Computed values

| Crystal | Symmetry | System | Method | Remark | Calculated smallest direct gap [eV] | measured |
|---|---|---|---|---|---|---|
| trigonal GaHRbSb(11-20) surface | P3m1, trigonal | 6.5 Å film | HSE06 hybrid DFT | - | 1.663 | - |
| monoclinic Ag4Se4Si(010) surface | Cm, monoclinic | 8.8 Å film | HSE06 hybrid DFT | - | 1.121 | - |
| orthorhombic Al2As3Ga(100) surface | Cmc21, orthorhombic | 12.0 Å film | HSEsol | - | 2.328 | - |
| trigonal AsIn4N3(11-20) surface | P3m1, trigonal | 7.3 Å film | DFT (PBEsol) | - | 0.297 | - |
| monoclinic Sb2Te5 | C2/m, monoclinic | - | r2SCAN+D3(BJ) | - | 0.507 | - |
| trigonal CaGeO6Se | P312, trigonal | - | HISS+SOC | - | 6.277 | - |
| tetragonal GaIn2PSb2(100) surface | I-4m2, tetragonal | 10.9 Å film | HISS | - | 1.230 | - |
| tetragonal GeMgN2(110) surface | I-42d, tetragonal | 10.0 Å film | rMS-RPBEl | - | 2.254 | GeMgN2 (Pna21): band gap = 4.28 eV (film, optical transmittance) |
| rhombohedral Se6Sn2Zr | R-3, rhombohedral | - | r2SCAN+D3(BJ) | - | 0.712 | - |
| cubic AsMn2V | Fm-3m, cubic | - | HSE12 | doubtful | 1.107 | - |
| tetragonal NbO4Y(101) surface | - | 9.3 Å film | HSE12s | doubtful: the cells may differ in a second way, such as a distortion that only some of them made, so their differences needn't come from the stated change | 5.497 | NbO4Y (C2/c): optical gap = 4.4 eV (at an unstated temperature, from Tauc plots of transmittance, on a single crystal) |
| hexagonal H3LaO3(0001) surface | P63/m, hexagonal | 9.5 Å film | GW (G₀W₀@PBEsol) | doubtful | 6.374 | - |